TiSSe4O12 (P-1) | DFT-HSE06 | calculated minimum vertical band gap 2.786 eV
TaNbW2 (Pmmm) | DFT-PBEsol | softest optical mode frequency at q = 0 (negative if unstable) 143.3 cm⁻¹
MoPd5Si4 (P4/mmm) | MACE-MPA-0 (machine-learned potential) | ΔEf -0.2 eV per atom
In7GaSb8 (P-4m2), -1.6% uniaxial strain along [110] | DFT-r2SCAN | volume per atom 34 Å³/atom
hcp molybdenum | DFT (LDA) | calculated bandgap 0.0 eV [expt.: Mo (Im-3m): band gap = 0 eV (a metal, no gap)]
WSn2PtS8 (P2/m) | TPSS (remark: doubtful: it includes the strain energy of another functional's geometry) | ΔEf -0.3 eV per atom
AlGaWO6 (P-31c) | DD-RSH-CAM | calculated minimum vertical band gap 4.979 eV
thiourea (thiocarbamide) phase VI | r2SCAN+D3(BJ)-ATM | calculated minimum vertical band gap 3.805 eV
C12H4I4O2S4 (P-1), under an applied pressure of 3 GPa | r2SCAN+D3(BJ) | softest optical mode frequency at q = 0 (negative if unstable) 48.37 cm⁻¹
C3HClTe3 (P21/c) | r2SCAN+D3(BJ) | harmonic mean of the directional hole effective masses 1.245 m₀
PbS2 (P21/c) | rVV10 | calculated minimum vertical band gap 1.038 eV
Nb4FeIr3 (I4/mmm) | SevenNet-0 (machine-learned potential) | C44 52.16 GPa | Poisson's ratio νH in the Hill approximation 0.442 | longitudinal acoustic velocity (polycrystalline average) 4.306 km/s | polycrystalline shear wave velocity 1.392 km/s | Debye temperature (elastic) 187.3 K
Nb2Ti3V4 (P-3m1), biaxially strained by +2% in the (0001) plane | DFT-r2SCAN | cell parameter a 4.762 angstrom | lattice constant c 7.283 angstrom | theoretical density 6.191 g cm⁻³ | distance from vanadium to the furthest atom in its first coordination sphere 2.869 angstrom | strain along the (0001) plane normal -2.127 %
Nb2VCr2N5 (R3m) | MACE-MPA-0 (machine-learned potential) | bulk modulus K 254 GPa
MgAs4S8 (P-1) | r2SCAN+D3(BJ) | volume per atom 22 Å³/atom
NaLiBeGeSe4 (I-4) | DFT-PBEsol | electron effective mass m* 0.65 m₀